Calculated properties

DFT-r2SCAN gives rocksalt magnesium sulfide (space group Fm$\bar{3}$m) a bulk modulus of 80 GPa. When it is measured, the bulk modulus is 78.9 GPa (powder, high-pressure equation of state).